{"compound": "monoclinic Ag2GeTe3", "space_group": "Cc", "method": "DFT-HSE06", "E_f [eV/atom]": -0.2}
{"compound": "K3AsS4", "space_group": "I-43m", "method": "HSEsol", "calculated E_g (direct) [eV]": 3.23, "calculated density [g/cm^3]": 2.43, "ΔE vs. competing phases [meV per atom]": 22}
{"compound": "tetragonal EuZn2Ge2", "space_group": "I4/mmm", "experiment": "saturation moment per atom 1.32 μB (powder, in a saturating field, 2 K, magnetization at 5.5 T)", "method": "DFT-r2SCAN", "highest magnetic moment on any atom [μ_B]": 6.86, "magnetization [T]": 0.83, "absolute spin polarisation at the Fermi level [%]": 47, "energy of the lowest non-ferromagnetic order relative to the ferromagnetic state [meV per magnetic atom]": 6}
{"compound": "tetragonal Mn4OSe3", "space_group": "P-4m2", "method": "r²SCAN+rVV10", "highest magnetic moment on any atom [μ_B]": 4.20, "magnetization [T]": 0.00, "energy of the lowest non-ferromagnetic order relative to the ferromagnetic state [meV per magnetic atom]": -211.7}
{"compound": "hexagonal LaPt5", "space_group": "P6/mmm", "method": "DFT-PBE", "shear modulus μ [GPa]": 72, "Young's modulus [GPa]": 191}
{"compound": "rhombohedral Ni2MnTeO6", "space_group": "R3", "method": "r²SCAN+U", "highest magnetic moment on any atom [μ_B]": 4.16, "magnetization [T]": 0.00, "energy of the lowest non-ferromagnetic order relative to the ferromagnetic state [meV per magnetic atom]": -21}
{"compound": "hexagonal NbO2", "space_group": "P63/mmc", "system": "no spin", "experiment": "NbO2 (I41/a): formation enthalpy -796.2 kJ/mol (298 K)", "method": "DFT-r2SCAN", "E_f [eV/atom]": -2.4}
{"compound": "monoclinic ScIBr2", "space_group": "C2/m", "method": "rev-vdW-DF2", "magnetization M [μ_B/atom]": 0.0}
{"compound": "monoclinic SrCa2SnS4", "space_group": "Cm", "method": "DFT-r2SCAN", "E_f [eV/atom]": -1.9}
{"compound": "orthorhombic MgCl2", "space_group": "Pnma", "experiment": "MgCl2 (chloromagnesite, R-3m): formation enthalpy -153.28 kcal/mol", "method": "vdW-DF-cx", "E_f [eV/atom]": -2.0}
{"compound": "tetragonal LiYF4", "space_group": "I41/a", "experiment": "density 3.99 g/cm³ (scheelite, 300 K)", "method": "r²SCAN+rVV10", "calculated density [g/cm^3]": 4.05, "ΔE vs. competing phases [meV per atom]": 1, "cohesion energy [eV/atom]": 5.68}
{"compound": "trigonal WRu3Ga2", "space_group": "P-3m1", "method": "DFT-r2SCAN", "calculated density [g/cm^3]": 12.41, "ΔE vs. competing phases [meV per atom]": -8, "cohesion energy [eV/atom]": 5.73, "electronic DOS g(E_F) [per eV per atom]": 0.026}
{"compound": "tetragonal CsFeS2", "space_group": "I-42d", "method": "DFT-r2SCAN", "calculated energy gap [eV]": 1.3}
{"compound": "MgIn", "space_group": "Pmma", "system": "no spin", "experiment": "MgIn (P4/mmm): volume 23.03 Å³/atom (diffraction)", "method": "DFT-r2SCAN", "average volume per atom [Å^3/atom]": 23}
{"compound": "rhombohedral PbPdF6", "space_group": "R-3", "method": "DFT-PBE", "magnetization M [μ_B/atom]": 0.2}
{"compound": "cubic OsSi", "space_group": "Pm-3m", "method": "DFT-r2SCAN", "magnetization M [μ_B/atom]": 0.0}
{"compound": "La2NiCrO6", "space_group": "P-1", "method": "r²SCAN+U", "E_AFM − E_FM at the same geometry [meV per magnetic atom]": 10.5, "Δ(E_AFM − E_FM) per +1% volumetric strain [meV per magnetic atom]": -0.49, "volume change on going from antiparallel to parallel spin order [%]": -0.08, "ferromagnetic moment size normalised to that in the antiparallel configuration": 1.02}
{"compound": "orthorhombic ZnNiMnO4", "space_group": "Imma", "method": "DFT-r2SCAN", "E_f [eV/atom]": -1.7}
{"compound": "hexagonal RbAuTe", "space_group": "P63/mmc", "method": "r²SCAN+rVV10", "K_0 [GPa]": 34}
{"compound": "cubic CrSbTe", "space_group": "P213", "method": "r²SCAN+rVV10", "highest magnetic moment on any atom [μ_B]": 3.13, "magnetization [T]": 0.48, "energy of the lowest non-ferromagnetic order relative to the ferromagnetic state [meV per magnetic atom]": 48}
{"compound": "chalcopyrite CuInSe2", "space_group": "I-42d", "method": "DFT-HSE06", "magnetization M [μ_B/atom]": 0.0}
{"compound": "tetragonal MnCu2Zn", "space_group": "P4/mmm", "method": "DFT-r2SCAN", "average volume per atom [Å^3/atom]": 13}
{"compound": "Bi(OH)F2", "space_group": "P212121", "method": "r²SCAN+rVV10", "magnetization M [μ_B/atom]": 0.0}
{"compound": "orthorhombic ScCrB4", "space_group": "Cmmm", "method": "DFT-PBE", "K_0 [GPa]": 222}
{"compound": "orthorhombic RbAuSe", "space_group": "Cmcm", "method": "HSEsol", "magnetization M [μ_B/atom]": 0.0}
{"compound": "CsCo2S2", "space_group": "I4/mmm", "method": "DFT-PBE", "magnetization M [μ_B/atom]": 0.4}
{"compound": "marcasite-type FeSe2", "space_group": "Pnnm", "experiment": "formation enthalpy -0.3755 eV/atom (powder, 298.15 K, assessed thermochemical data)", "method": "DFT-r2SCAN", "E_f [eV/atom]": -0.3}
{"compound": "tetragonal Hf3Te2", "space_group": "I4/mmm", "method": "r²SCAN+rVV10", "calculated energy gap [eV]": 0.0}
{"compound": "cubic Fe7P", "space_group": "Im-3m", "system": "transition: Curie", "method": "PBE linear response, Monte Carlo", "Curie temperature from linear-response exchange parameters [K]": 636}
{"compound": "tetragonal LaNb8N", "space_group": "P4/nmm", "method": "DFT-r2SCAN", "magnetization M [μ_B/atom]": 0.0}
{"compound": "orthorhombic BeFeF5", "space_group": "Cmc21", "method": "r²SCAN+U", "magnetization M [μ_B/atom]": 0.0}
{"compound": "tetragonal RbReN3Cl5", "space_group": "I4/mmm", "method": "r²SCAN+rVV10", "calculated density [g/cm^3]": 3.33, "ΔE vs. competing phases [meV per atom]": 34, "cohesion energy [eV/atom]": 3.94}